{"compound": "CoNi3", "space_group": "Imm2", "system": "(100) surface, 4.9 Å film", "method": "r2SCAN meta-GGA", "DOS near EF (about ±0.2 eV) [states/eV per atom]": 0.981, "spin polarization near EF [%]": -73.47, "largest local magnetic moment (spin contribution) [μB]": 2.174}
{"compound": "monoclinic tantalum tungsten carbide Ta₄WC₅(100) surface", "space_group": "C2/m, #12", "system": "thickness t = 4.5 Å", "method": "r2SCAN meta-GGA", "surface energy γ [J/m²]": 3.4}
{"compound": "BaSr2CaSe4", "space_group": "P2/m", "system": "Sb substituting for Se (next to 2 Ba, 1 Ca and 3 Sr), 1 in 16", "method": "DFT-LDA", "remark": "doubtful: it includes the strain energy of another functional's geometry", "energy of substitution [eV]": 3.6}
{"compound": "rhombohedral cesium hafnium telluride CsHfTe₂", "space_group": "R3m, #160", "method": "PET-OMat-S (machine-learned potential)", "cell volume per atom [Å³ per atom]": 35}
{"compound": "Ta₃Cr intermetallic", "system": "film, in (110) orientation,, approx. thickness 9 Å, Mn instead of the outermost Cr", "method": "HSE06 hybrid DFT", "vacuum work function [eV]": 4.7}
{"compound": "tetragonal HfPd₂In intermetallic", "space_group": "P4/mmm, #123", "method": "r2SCAN+SOC", "calculated bandgap [eV]": 0.0, "experiment": "HfPd2In (Heusler, Fm-3m): band gap = 0 eV (a metal, no gap)"}
{"compound": "Sc3InGa2N6", "space_group": "Pm", "system": "P substituting for N (next to 3 Ga and 3 Sc), 1 in 12", "method": "HSE06 hybrid DFT", "calculated max. energy gap near EF [eV]": 1.602, "calculated energy separation between the highest filled and lowest empty states [eV]": 1.602}
{"compound": "NiCuAl", "space_group": "Cmcm", "method": "DFT (PBEsol)", "heat of formation [eV per atom]": -0.4}
{"compound": "orthorhombic Pb₂CdSSe₂(100) surface", "space_group": "Imm2, #44", "system": "thickness t = 10.3 Å", "method": "HSE12s", "remark": "doubtful: it includes the strain energy of another functional's geometry", "surface energy γ [J/m²]": 0.5}
{"compound": "Nb₅Al₃ intermetallic", "system": "film, in (101) orientation,, approx. thickness 11 Å, Ta instead of the outermost Nb", "method": "HSE06 hybrid DFT", "calculated bandgap [eV]": 0.0}
{"compound": "Rb2TeO2F4", "space_group": "C2/m", "system": "(110) surface, 20.7 Å film", "method": "HSE06 hybrid DFT", "calculated smallest valence-to-conduction band gap at the same k-point [eV]": 5.206}
{"compound": "NiAs-type titanium monoselenide", "system": "vanadium substituting for Ti, substituted fraction x = 1/18", "method": "r2SCAN meta-GGA", "energy of substitution [eV]": 1.3}
{"compound": "hexagonal YH₃O₃", "method": "DFT-LDA", "calculated bandgap [eV]": 3.6}
{"compound": "trigonal CuZnOS(11-20) surface", "space_group": "P3m1, #156", "system": "thickness t = 10.0 Å", "method": "vdW-DF2", "vacuum work function [eV]": 6.0}
{"compound": "tetragonal NbRh₅In₄ intermetallic", "space_group": "P4/mmm, #123", "method": "DFT (PBEsol)", "frequency of the lowest Γ-point optical mode (negative values denote imaginary frequencies) [1/cm]": 53.23}
{"compound": "tetragonal CaRuSn intermetallic", "space_group": "P4/nmm, #129", "system": "(100) surface, thickness t = 13.5 Å", "method": "DFT-LDA", "DOS near EF (about ±0.2 eV) [states/eV per atom]": 0.634}
{"compound": "trigonal LaZrSbO₆(11-20) surface", "space_group": "P312, #149", "system": "thickness t = 5.4 Å", "method": "r2SCAN meta-GGA", "EA [eV]": 3.6}
{"compound": "NaCl-type cupric oxide", "method": "MACE-MPA-0 (machine-learned potential)", "cell volume per atom [Å³ per atom]": 9, "experiment": "CuO (C2/c): volume = 10.13 Å³/atom (diffraction)"}
{"compound": "Fe3Al2Si", "space_group": "P63/mmc", "system": "(10-10) surface, 4.1 Å film", "method": "DFT-LDA", "DOS near EF (about ±0.2 eV) [states/eV per atom]": 1.228, "spin polarization near EF [%]": -50.91, "largest local magnetic moment (spin contribution) [μB]": 2.130}
{"compound": "rhombohedral calcium lanthanum yttrium telluride Ca₄LaY₃Te₈", "space_group": "R-3m, #166", "system": "S_{Te} (next to 3 Ca, 1 La and 2 Y), substituted fraction x = 1/16", "method": "DFT-LDA", "remark": "doubtful: it includes the strain energy of another functional's geometry", "energy of substitution [eV]": -1.1}
{"compound": "monoclinic cobalt silicide Co₄Si₅", "space_group": "P2₁/m, #11", "method": "OFR2", "DOS near EF (about ±0.4 eV) [states/eV per atom]": 0.347}
{"compound": "NaAg2PS4", "space_group": "I-42m", "method": "DFT (PBEsol)", "largest normal-mode wavenumber at the simulation cell's Brillouin-zone center [1/cm]": 510.8, "hole effective mass (harmonic mean over directions) [mₑ]": 0.678}
{"compound": "monoclinic potassium silver indium chloride KAgInCl₆(100) surface", "space_group": "C2, #5", "system": "thickness t = 3.5 Å", "method": "DFT-LDA", "DOS near EF (about ±0.2 eV) [states/eV per atom]": 0.210}
{"compound": "monoclinic Ga₄Al₂N₅P", "space_group": "Cm, #8", "system": "C_{P}, substituted fraction x = 1/6", "method": "HSE06 hybrid DFT", "remark": "doubtful: the cells may be in different spin or electronic states, so their differences needn't come from the stated change", "calculated max. energy gap near EF [eV]": 0.393}